Q: What does PBEsol give for SiS2 (Pa-3)?
A: The formation energy is -0.28 eV atom⁻¹.
Experimentally, SiS2 (Ibam) has a formation enthalpy of -250 kJ/mol (298 K, thermochemical tables).

Task: estimate the WC result for fluorite-type PtSn2 (Fm-3m).
Answer: formation energy -0.44 eV atom⁻¹